Computed values

Ba3I2S4 (C2/c)
functional: diffusion Monte Carlo on cohesion (with LDA's fixed nodes, against r2SCAN+rVV10)
diffusion Monte Carlo correction to the cohesive energy: -0.18 eV per atom

Ir6Ga3Sn2B2 (P-62m)
functional: DFT (r2SCAN)
rigidity modulus: 94 GPa
E-modulus: 244 GPa

Ti3CrGaGe3 (P-31m)
functional: DFT (r2SCAN)
formation energy: -0.32 eV per atom

aluminium selenide (Cc)
functional: G0W0 with spin-orbit coupling
theoretical energy gap: 3.55 eV
experiment: band gap 3.1 eV

F5GaMg (C222_1)
functional: G₀W₀@r2SCAN
theoretical Eg,dir − Eg (G0W0, no excitonic effects): 0.11 eV

ordered Zr0.5Ti0.5Si (Pmc2_1)
functional: DFT (r2SCAN)
cell volume per atom: 16.3 A^3/atom

S4Sn3Sr (Pm)
functional: hybrid DFT (HSE06)
theoretical smallest valence-to-conduction band separation at the same k-point: 1.18 eV

GaNi3Ti3Zn2 (Amm2)
functional: DFT (r2SCAN)
bulk modulus: 157 GPa

CaO6RuSrY (Pc)
functional: DFT (r2SCAN)
rigidity modulus: 73 GPa
E-modulus: 188 GPa

GaNi3Sc3(010) surface (Cmcm), nonmagnetic calculation
functional: DFT (r2SCAN)
γ_surf: 1.55 J m-2

15R-zinc sulphide (R3m)
functional: a photovoltaic cell's simulation (drift-diffusion, with HSE06's gap and AMSET on r2SCAN's bands)
PCE under a 450 nm laser: 0.00 %

L10 manganese aluminum
functional: DFT (r2SCAN)
crystal density: 4.90 g cm⁻³
energy above the lowest-energy combination of other phases: -66 meV/atom
energy of cohesion: 3.73 eV per atom
density of states at the Fermi energy: 0.36 per eV per atom
experiment: MnAl (τ (L1_0), P4/mmm): density 5.2 g/cm³

F6GaMo (R-3)
functional: r2SCAN+U
bulk modulus: 34 GPa

AlAu2Zr (Pmmn)
functional: DFT (r2SCAN)
bulk modulus: 148 GPa

KBiTe2 (R-3m), (10-11) surface
functional: r2SCAN+rVV10
γ_surf: 0.41 J m-2

Cl3CuMn (R-3)
functional: derived from the RPA on the spins' coupling (on r2SCAN+U's orbitals)
remark: too small to rank the orders
EFM − E_AFM for the lowest antiparallel configuration (RPA): 0.2 meV per magnetic atom